[r2SCAN] Sr4HgSi (P21/m): formation energy = -0.41 eV/atom
[r2SCAN] Li2BaGeS4 (I-42m, #121), (101) surface: γ_surf = 0.58 J m-2
[r2SCAN, at 300 K with vibrations] γ-TiCu (P4/nmm, #129): mean atomic volume at T = 300 K (r²SCAN, lattice vibrations included) = 14.25 Å3/atom; vs measured: volume 14.22 Å³/atom (diffraction)
[r2SCAN+U with independent particles and r2SCAN+U's gap] La2TiVO6 (P21/c): polarization anisotropy of the absorption onset = 0.12 eV, electronic contribution to the relative permittivity at the independent-particle level = 7.40, linear absorption coefficient at a wavelength of 589 nm = 0.30 per μm, photovoltaic efficiency limit for an absorber thickness of 30 nm = 11.7 %